First-principles data

formula, space group, functional, c33 [GPa], c44 [GPa], c66 [GPa], experiment
cyanospinel potassium tetracyanomercurate, -, vdW-DF3-opt2, 22.5, 1.5, 1.5, -
orthorhombic barium manganese fluoride, Cmc21, vdW-DF-cx, 62.1, 18.7, 22.3, -
alpha-NbO2, I41/a, r²SCAN+D3, 400, 91.4, 53.1, "C33 388 GPa (295 K, ultrasonic velocities), C44 94 GPa (295 K, ultrasonic velocities), C66 57 GPa (single crystal, 293 K)"
cubic europium hexaboride, Pm-3m, HSE06, 446, 74.3, 74.3, "C44 60 GPa (single crystal, 200 K, ultrasonic)"
hexagonal AlC3Ta4, P63/mmc, OFR2, 392, 180, 149, -
A15-type GeV3, -, vdW-DF-cx, 253, 53.5, 53.5, C44 72.3 GPa (4.2 K)
CsCl-type CdTm, Pm-3m, BEEF-vdW, 75.6, 45.5, 45.5, -
orthorhombic samarium aluminate, -, LDA, 411, 148, 145, -